| formula | symmetry | case | method | remark | result | experiment |
|---|---|---|---|---|---|---|
| scheelite-type KRuO4 | - | under biaxial strain of +3% in the (110) plane | PBE | doubtful: the average over energy may be far from the value at the Fermi level itself, and can even change the other way | density of states within about 0.4 eV of the Fermi level 0.542 states/eV per atom; spin polarisation near the Fermi level 55.37 % | - |
| Ti7C3N4 | R3m | under biaxial strain of +0.75% in the (11-20) plane | r2SCAN | - | density of states within about 0.4 eV of the Fermi level 0.314 states/eV per atom; energy relative to the unstrained cell 2.050 meV/atom; mean in-plane stress, positive in tension 4.477 GPa | - |
| TaMoS4 | P-3m1 | - | PBE+D3(BJ) | doubtful | density of states within about 0.4 eV of the Fermi level 0.319 states/eV per atom | - |
| CoNi3Si8 | R-3m | - | LDA | - | density of states within about 0.4 eV of the Fermi level 0.210 states/eV per atom | - |
| La3YTi4O12 | Im-3m | - | PBEsol | - | density of states within about 0.4 eV of the Fermi level 0.388 states/eV per atom | - |
| Nb3ReS4Se4 | P3m1 | under biaxial strain of +2% in the (0001) plane | GFN1-xTB (tight binding) | doubtful: it relaxed to a cell whose proportions differ from the given one's by over 8% | density of states within about 0.4 eV of the Fermi level 0.921 states/eV per atom; energy relative to the unstrained cell 4.892 meV/atom; mean in-plane stress, positive in tension 2.062 GPa | - |
| Ni2In3Al | Cmmm | - | PBEsol | - | density of states within about 0.4 eV of the Fermi level 0.453 states/eV per atom | - |
| tetragonal Sr3Ru2O7 | - | -4.5% [110] uniaxial strain, lateral dimensions fixed | PBEsol | - | density of states within about 0.4 eV of the Fermi level 0.557 states/eV per atom; spin polarisation near the Fermi level 0.07 %; uniaxial stress, positive in tension -9.866 GPa | - |
| Co3NiSi8 | C2/m | +3% biaxial strain in the (100) plane, other dimensions held | r2SCAN | - | density of states within about 0.4 eV of the Fermi level 0.273 states/eV per atom; energy relative to the unstrained cell 30.51 meV/atom; mean in-plane stress, positive in tension 12.04 GPa | - |
| Mo3Ru3Al5 | Cm | +2.4% biaxial (001) strain at constant perpendicular cell length | LDA | - | density of states within about 0.4 eV of the Fermi level 0.753 states/eV per atom; energy relative to the unstrained cell 19.34 meV/atom; mean in-plane stress, positive in tension 8.255 GPa | - |
| Ruddlesden–Popper Sr3V2O7 | I4/mmm | +1% uniaxial strain along [001] | PBEsol | - | density of states within about 0.4 eV of the Fermi level 0.301 states/eV per atom; energy relative to the unstrained cell 0.702 meV/atom; uniaxial stress, positive in tension 2.205 GPa | - |
| Ru2CoNi2Si10 | R3m | at 8 GPa | SCAN | - | density of states within about 0.4 eV of the Fermi level 0.295 states/eV per atom | - |
| Sr3Fe2O5Br2 | I4/mmm | - | LDA | - | density of states within about 0.4 eV of the Fermi level 0.357 states/eV per atom; spin polarisation near the Fermi level -25.49 %; largest spin moment on one atom 3.185 μB | ordered moment 4.08 μB (for Fe, 4 K, neutron powder diffraction) |
| TaCo3 | R-3m | - | PBEsol | - | density of states within about 0.4 eV of the Fermi level 1.133 states/eV per atom | - |
| In3Al3N4As2 | P3m1 | - | LDA | - | density of states within about 0.4 eV of the Fermi level 0.066 states/eV per atom | - |
| WMo2ReS8 | P3m1 | +0.5% biaxial strain in the (0001) plane | PBE+D3(BJ) | - | density of states within about 0.4 eV of the Fermi level 0.259 states/eV per atom; spin polarisation near the Fermi level 13.98 %; largest spin moment on one atom 0.307 μB; energy relative to the unstrained cell 0.224 meV/atom; mean in-plane stress, positive in tension 0.941 GPa | - |
| MgTa11Si8 | P4/m | - | AM05 | - | density of states within about 0.4 eV of the Fermi level 0.376 states/eV per atom | - |
| Hf2ZrC3 | P2_1/m | - | r2SCAN | - | density of states within about 0.4 eV of the Fermi level 0.125 states/eV per atom; energy relative to the P2/m order -0.929 meV/atom | - |
| CdI2-type FeI2 | - | under biaxial strain of -3% in the (0001) plane | LDA | - | density of states within about 0.4 eV of the Fermi level 1.230 states/eV per atom; largest spin moment on one atom 3.214 μB | unstrained FeI2 (P-3m1): ordered moment 3.7 μB (for Fe) |
| GeSi5C5Sn | P3m1 | under biaxial strain of +1% in the (0001) plane | PW91 | - | density of states within about 0.4 eV of the Fermi level 0.113 states/eV per atom | - |
| Nb3MoS8 | Pmm2 | +2% uniaxial strain along [001] | GFN1-xTB (tight binding) | doubtful: it relaxed to a cell whose proportions differ from the given one's by over 8% | density of states within about 0.4 eV of the Fermi level 0.718 states/eV per atom; energy relative to the unstrained cell 2.022 meV/atom; uniaxial stress, positive in tension 1.854 GPa | - |
| Si3C2Ge | P3m1 | at 1 GPa | LDA | - | density of states within about 0.4 eV of the Fermi level 0.243 states/eV per atom | - |
| Ag6PbO5 | I4mm | - | r2SCAN | doubtful: it relaxed to a cell whose proportions differ from the given one's by over 8% | density of states within about 0.4 eV of the Fermi level 0.166 states/eV per atom | - |
| Fe5CoTe6 | P-3m1 | - | PBEsol | - | density of states within about 0.4 eV of the Fermi level 1.040 states/eV per atom; spin polarisation near the Fermi level -35.92 %; largest spin moment on one atom 1.902 μB | - |
| W3MoSe2Te6 | Pm | +1% biaxial strain in the (001) plane | rVV10 | - | density of states within about 0.4 eV of the Fermi level 0.305 states/eV per atom | - |
| TiVC2 | Imma | - | LDA (VWN) | - | density of states within about 0.4 eV of the Fermi level 0.421 states/eV per atom | - |
| antiperovskite Mn3GaC | Pm-3m | FM ordering | MS2 | - | density of states within about 0.4 eV of the Fermi level 0.590 states/eV per atom; spin polarisation near the Fermi level -38.83 %; largest spin moment on one atom 0.967 μB | Mn3GaC (cubic, Pm-3m): ordered moment 1.8 μB (for Mn, 4.2 K) |
| Fe7NiB4 | Amm2 | at 5 GPa | PBE | - | density of states within about 0.4 eV of the Fermi level 0.766 states/eV per atom; spin polarisation near the Fermi level -15.83 %; largest spin moment on one atom 1.985 μB | - |
| AgSbOTe | P3m1 | at 6 GPa | r2SCAN+rVV10 | doubtful | density of states within about 0.4 eV of the Fermi level 0.377 states/eV per atom | - |
| TaTi2C2Si | P-6m2 | - | LAK | - | density of states within about 0.4 eV of the Fermi level 0.350 states/eV per atom | - |
| Ti7CN6 | R-3m | -3.6% [1-100] uniaxial strain, lateral dimensions fixed | r2SCAN | - | density of states within about 0.4 eV of the Fermi level 0.361 states/eV per atom; energy relative to the unstrained cell 23.13 meV/atom; uniaxial stress, positive in tension -22.28 GPa | - |
| AgIn | Imma | - | PBE | - | density of states within about 0.4 eV of the Fermi level 0.322 states/eV per atom | - |